Computed values

compound, symmetry, method, volume [Å³/atom], lab value
Au2IBr, P-421m, r2SCAN+rVV10, 29.5, -
Rh2CrGe, I4/mmm, DFT (r2SCAN), 13.6, -
Cs2NaAgF6, Fm-3m, DFT (r2SCAN), 17.3, -
Cs2CrCl6, #225, r2SCAN+U, 30.1, -
K2LiFeCl6, #225, r2SCAN+U, 23.9, -
LaNiIr4, P-6m2, DFT (r2SCAN), 17.1, -
BiMn4O3(SeO3)3, P1, DFT (r2SCAN), 12.3, -
rutile germanium oxide, -, DFT (PBE), 9.8, volume 9.26 Å³/atom (diffraction)
La2Co2Te, #194, DFT (r2SCAN), 25.7, -
Cs3Sn2O3Br, #164, r2SCAN+rVV10, 28.6, -
Cs3LuO3, C2/m, r2SCAN+rVV10, 25.5, -
SrPb2(PF6)F5, #1, DFT-LDA, 15.2, -
Mn2Os, #139, DFT (r2SCAN), 13.7, -
K3AuSe2, #167, DFT (r2SCAN), 34.9, volume 34.49 Å³/atom (diffraction)
SrNi5, #191, DFT (r2SCAN), 14.1, -
SrHgAsF, #129, DFT (r2SCAN), 21.2, -